DFT results

the (11-20) AuFePt2 surface (R-3m) (4.1 Å thick layer) was studied in HSE12s, where its total magnetic moment per atom equals 1.2 μ_B/atom.
Co5NiV2 (I4/mmm) was studied in SevenNet-l3i5 (machine-learned potential), where its K_0 equals 232 GPa.
HfZrCS (R3m) was studied in r2SCAN+SOC, where its electronic DOS in a window of about ±0.4 eV centered on the Fermi energy equals 0.153 states/eV per atom.
Within DFT-LDA, a hafnium atom occupying a tin lattice site in chalcopyrite zinc tin phosphide (I-42d) (sublattice concentration 1/8) is found to have a calculated maximum bandgap in the neighbourhood of the Fermi energy of 0.968 eV and a calculated energy gap between occupied and unoccupied states of 0.968 eV. In experiments on undoped ZnSnP2 (I-42d), the band gap is 1.62 eV.
Within PBEsol+SOC, the (10-10) surface of PrAgPb (P63mc) (8.4 Å film) (remark: not the ground state) is found to have a surface energy σ of 1.2 J/m2.
Within r2SCAN+D4, SrMgCu2Zn2 (P-3m1) is found to have an electronic DOS in a window of about ±0.2 eV centered on the Fermi energy of 0.428 states/eV per atom.
Within DFT (PBEsol), a neutral interstitial boron atom in Ir6Sc5Sn (C2/m) (supercell size: 24 atoms, reference: pure elements) is found to have a formation energy of 2.0 eV.
Nb2Rh9Zn (P4/mmm) was studied in DFT (PBEsol), where its second-order elastic constant C33 equals 374.6 GPa, its second-order elastic constant C44 equals 168.5 GPa and its ν_H equals 0.282.
Within MS-PBEl, the (110) RhW surface (P4/mmm) (5.8 Å thick layer) is found to have an electronic DOS in a window of about ±0.2 eV centered on the Fermi energy of 1.031 states/eV per atom.
Within EV93, the (100) surface of Ca3PdZn8 (C2/m) (8.7 Å film) is found to have an electronic DOS in a window of about ±0.2 eV centered on the Fermi energy of 0.498 states/eV per atom.
A sodium atom occupying a calcium lattice site (site 2 of 3) in Ca5Sr3 (Cmmm) (sublattice concentration 1/20) was studied in r2SCAN meta-GGA, where its substitution energy E_sub equals 0.2 eV.
the (100) Mg3Rh2Zn4 surface (C2/m) (12.5 Å thick layer) was studied in DFT (PBEsol), where its electron work function equals 3.9 eV.
Neutral molybdenum on the tellurium site in MoSe6Te2W3 (Imm2) (24-site supercell) was studied in rVV10 (remark: doubtful), where its net magnetic moment of the simulation cell (spin only) equals 0.362 μ_B and its largest local spin magnetic moment μ_spin equals 0.166 μ_B.
the (110) BeSb2Si surface (I-42d) (12.3 Å thick layer) was studied in HSE06 hybrid DFT, where its calculated energy gap equals 0.6 eV.
Sc substituting for Ta (site 1 of 3) in Ta6MoC7 (C2/m) (1 in 18) was studied in HSE06 hybrid DFT (remark: doubtful: the cell isn't fully relaxed), where its substitution energy E_sub equals -0.9 eV.
Within HSE06 hybrid DFT, Sc5Si2Te2 (Cmce) is found to have an electronic DOS in a window of about ±0.4 eV centered on the Fermi energy of 0.651 states/eV per atom.
A sheet of AsClTe (P3m1) (N = 2 layers) was studied in r2SCAN+D3(BJ), where its direction-averaged hole mass m_h (harmonic mean) equals 0.811 m₀.
BiBr2Ca8SbTe4 (C222) was studied in sX-LDA, where its energy at which optical absorption first reaches 10 per micrometre equals 2.333 eV, its 589 nm reflectivity equals 25.57 %, its real refractive index (589 nm) equals 3.025, its k (589 nm) equals 0.237, its real refractive index (193 nm) equals 1.651 and its k (193 nm) equals 1.846.
Neutral zinc on the cadmium site (site 1 of 3) in Cd3MgSe6Zn2 (P3m1) (supercell size: 48 atoms, reference: pure elements) was studied in vdW-DF-cx (remark: doubtful: it includes the strain energy of another functional's geometry), where its formation energy equals -0.2 eV.
Neutral boron on the sulfur site in B2Nb4SSn (P-6m2) (supercell size: 32 atoms, reference: pure elements) was studied in BEEF-vdW (remark: doubtful: it includes the strain energy of another functional's geometry), where its formation energy equals 2.0 eV.
gadolinium aluminate perovskite (Pnma) was studied in HSE06 hybrid DFT, where its calculated maximum bandgap in the neighbourhood of the Fermi energy equals 6.772 eV, its calculated energy gap between occupied and unoccupied states equals 6.772 eV and its largest local spin magnetic moment μ_spin equals 6.934 μ_B. Measurements on GdAlO3 (Pnma) find an optical gap of 7.08 eV (host exciton energy) and an ordered moment of 6.1 μB (for Gd, below 0.83 of the Néel temperature, neutron diffraction).
A lead atom occupying a lithium lattice site (6-fold site) in CoF6Li2Mg (R3) (sublattice concentration 1/8) was studied in SOGGA11-X, where its calculated energy gap between occupied and unoccupied states equals 2.884 eV, its net magnetic moment of the simulation cell (spin only) equals 11 μ_B and its largest local spin magnetic moment μ_spin equals 2.801 μ_B.
Within r2SCAN meta-GGA, the (001) B3Fe4 surface (C2/c) (3.7 Å thick layer) is found to have a calculated energy gap of 0.0 eV.
Neutral rhodium on the silicon site (3-fold site) in LaRhSi2 (P21/m) (32-site supercell) was studied in HSE06 hybrid DFT, where its electronic DOS in a window of about ±0.4 eV centered on the Fermi energy equals 0.358 states/eV per atom.